First-principles data

When Ga(SH)S (space group No. 33) is calculated with r²SCAN+rVV10, the mean atomic volume is 18.7 A^3/atom.
We ran DFT (r2SCAN) on Dy₄Ni₃Ge (space group No. 25) and found that its mean atomic volume is 20.5 A^3/atom.
We ran DFT (r2SCAN) on Sm₂Mg₂Zn₁₅ (space group No. 166) and found that its mean atomic volume is 16.3 A^3/atom.
As measured, LuTaO4 (P2/c) has a volume of 11.92 Å³/atom (diffraction). When LuTaO₄ (space group No. 13) is calculated with hybrid DFT (HSE06), the mean atomic volume is 12.4 A^3/atom.
When PdRhO₂ (space group No. 166) is calculated with DFT (r2SCAN), the mean atomic volume is 12.0 A^3/atom.
When Tb₅Ge₃C (space group No. 162) (non-spin-polarized) is calculated with DFT (r2SCAN), the mean atomic volume is 23.4 A^3/atom.
We ran DFT (r2SCAN) on NiRhGe₂ (space group No. 11) and found that its mean atomic volume is 14.4 A^3/atom.
We ran DFT (r2SCAN) on PrNiGa (space group No. 62) and found that its mean atomic volume is 19.2 A^3/atom.